K6ZnS4 (P63mc): calculated and measured properties

Lattice constant a
- calculated, GGA-PBEsol: 9.679 Å
- calculated, r²SCAN: 9.79 Å
- measured: 9.779 Å (powder X-ray diffraction)

Lattice constant c
- calculated, GGA-PBEsol: 7.545 Å
- calculated, r²SCAN: 7.634 Å
- measured: 7.623 Å (powder X-ray diffraction)